DFT results

We ran PBE+D3(BJ) on a neutral vacancy on the P sublattice (VP) in Al₂GaB₃N₃P₃ (space group P31m, no. 157) (36-atom host supercell) and found that its theoretical electronic gap between occupied and empty levels is 0.000 eV.
We ran DFT (PBE) on an O substitutional on N (ON) (next to 3 Nb and 3 Zr) in HfZr₂NbN₄ (space group P6̄m2, no. 187) (on 1 of 16 sublattice sites) (remark: doubtful: it includes the strain energy of another functional's geometry) and found that its energy of substitution is -1.18 eV.
When Bi2Sb2STe3Se2 (space group Pm) is calculated with PBE+D3(BJ), the ΔH_mix relative to Bi₂Sb₂STe₅ (Pm) and Bi₂Sb₂SSe₅ (Pm) is 5.055 meV per atom.
We ran r2SCAN meta-GGA on a 2D sheet of CrBr₂Cl and found that its electron affinity (EA) is 4.62 eV.
When CsZnBr₃ (space group P6₃/mmc, no. 194) is calculated with RPBE, the compression modulus is 15 GPa.
When the (112̄0) surface plane of trigonal lithium niobate (thickness t = 7.8 Å) is calculated with DFT (PBE), the IP is 7.17 eV.
We ran r2SCAN meta-GGA on the (100) surface plane of NbWO₄ (space group Cmmm, no. 65) (thickness t = 3.5 Å) and found that its electron work function is 5.99 eV.
When the (110) surface plane of CsKF₂ (space group P4/mmm, no. 123) (thickness t = 8.6 Å) is calculated with HSE06@PBE, the electron affinity (EA) is 0.67 eV.
When the (100) surface plane of IrPtO₄ (space group P4̄2₁m, no. 113) (thickness t = 9.1 Å) is calculated with DFT (PBE), the specific surface energy is 1.38 J/m^2.
When the (112̄0) surface plane of KNaI₂ (space group R3̄m, no. 166) (thickness t = 9.4 Å) is calculated with DFT (PBEsol), the electron affinity (EA) is 2.10 eV.
When the (100) surface of Al4N3F3 (space group C2) (16.2 Å film) is calculated with DFT (PBEsol), the electron affinity (EA) is 3.15 eV.
Measurements on In0.5Ga0.5N (alloy, wurtzite, P63mc) find a band gap of 1.75 eV (film, 295 K, optical absorption). When a neutral In-on-Ga antisite (InGa) in InGaN₂ (space group P3m1, no. 156) (36-atom host supercell) is calculated with DFT-LDA, the theoretical widest DOS gap near the Fermi level EF is 0.431 eV and the theoretical electronic gap between occupied and empty levels is 0.431 eV.
When a Nb substitutional on W (NbW) (next to 6 Mo and 2 W) in W₃Mo₅ (space group Pmmm, no. 47) (16.7% Nb doping) is calculated with BLYP, the N(E) within ~0.4 eV of EF is 0.560 states/eV per atom.
When VSeO₄ (space group P2₁/c, no. 14) is calculated with DFT (PBE), the theoretical widest DOS gap near the Fermi level EF is 1.287 eV and the theoretical electronic gap between occupied and empty levels is 0.647 eV.
We ran WC on the (112̄0) surface plane of CoNi₂Si₆ (space group P3̄m1, no. 164) (thickness t = 3.8 Å) and found that its N(E) within ~0.2 eV of EF is 0.433 states/eV per atom.
We ran DFT-LDA on the (11-20) surface of AgAl6 (space group R-3) (7.5 Å film) and found that its N(E) within ~0.2 eV of EF is 0.366 states/eV per atom.
We ran DFT (PBEsol) on the (010) surface plane of Ba₂LaNbO₆ (space group C2/m, no. 12) (thickness t = 6.1 Å) and found that its mean distance to the closest neighbouring atom is 2.126 Å, its extent of the slab's atomic coordinates along the surface normal is 4.917 Å and its minimum nearest-neighbour distance is 1.822 Å.
When the (110) surface of RbKCl2 (space group P4/mmm) (9.4 Å film) is calculated with MACE-MPA-0 (machine-learned potential), the specific surface energy is 0.13 J/m^2.
When a 2D sheet of Nb₂SeS₃Br₄ (space group Cm, no. 8) (N = 3 layers) is calculated with PBE+D3(BJ), the energy of cleavage is 0.30 J/m^2.
Experimentally, bulk Ga0.2In0.8Sb (alloy, F-43m) has a band gap of 0.23 eV (polycrystal, 300 K, electrical and optical). When the (112̄0) surface plane of In₄GaSb₅ (space group R3m, no. 160) (thickness t = 4.6 Å) is calculated with PBE+D3(BJ), the theoretical Eg^dir is 1.321 eV.
As measured, Hf3Si2 (P4/mbm) has a = 7, c = 3.671 Å (U3Si2 type). When Hf₃Si₂ (space group P4/mbm, no. 127) is calculated with r2SCAN meta-GGA, the a is 6.993 Å and the cell length c is 3.659 Å.
We ran DFT (PBEsol) on a (010) film of Cd2SnO4 (about 10 Å thick, with Zn for the outermost Cd) and found that its electron affinity (EA) is 5.70 eV.
We ran WC on K4IBr2Cl (space group I4/mmm) and found that its hole conductivity effective mass (directional harmonic mean) is 0.827 m0.
Experiment gives Mo2C (Pbcn) a formation enthalpy of -52.3 kJ/mol (orthorhombic, 298 K). When Mo₂C (dimolybdenum carbide) (space group Pbcn, no. 60) is calculated with DFT (PBEsol) (remark: doubtful: it includes the strain energy of another functional's geometry), the formation energy per atom is -0.21 eV atom⁻¹.